Computed values

SO2 in P42/mnm
functional: HSE06+D3(BJ)
density of states within about 0.2 eV of the Fermi level: 0.063 states/eV per atom

MgCd$_{2}$SnSe$_{4}$ in Imm2, no. 44
functional: r2SCAN+rVV10
calculated band gap: 0.00 eV

MoTlOF$_{2}$ in Imma, no. 74, Imma order
functional: PBEsol
density: 8.202 g/cm³
mean distance to the nearest neighbour: 2.199 Å
lattice constant a: 5.716 Å
lattice constant b: 8.776 Å
lattice constant c: 5.720 Å

NiPtAu$_{2}$Ag$_{4}$ in Pm, no. 6
functional: r2SCAN
shortest distance from Au to its first shell of neighbours: 2.735 Å
longest distance from Au to its first shell of neighbours: 2.960 Å

Li$_{2}$HgGeS$_{2}$Se$_{2}$ in Fmm2, no. 42, +1% biaxial strain in the (001) plane
functional: GW (G0W0@HSE06)
calculated band gap: 2.69 eV

F6 Na1 Rh1 Sr1 in #149, +0.8% biaxial strain in the (0001) plane
functional: HSE06
lattice constant a: 5.590 Å
lattice constant c: 5.107 Å
density: 3.935 g/cm³
mean distance to the nearest neighbour: 2.067 Å
shortest distance from Rh to its first shell of neighbours: 1.982 Å
longest distance from Rh to its first shell of neighbours: 1.982 Å

ZrTa$_{3}$ in Fm$\bar{3}$m, no. 225, on the lattice of TiTa3
functional: sX-LDA
density of states within about 0.2 eV of the Fermi level: 1.259 states/eV per atom
mean Fermi velocity: 5.774 10⁵ m/s

hexagonal tungsten trioxide in P6/mmm, no. 191, +1% biaxial strain in the (11-20) plane
functional: HSE06
lattice constant a: 7.419 Å
lattice constant c: 3.828 Å
density: 6.371 g/cm³
mean distance to the nearest neighbour: 1.904 Å
shortest distance from W to its first shell of neighbours: 1.893 Å
longest distance from W to its first shell of neighbours: 1.914 Å
lab value: unstrained WO3 (P6/mmm): a = 7.298, c = 3.899 Å (diffraction); unstrained WO3 (α): density = 7.29 g/cm³ (theoretical (X-ray) density)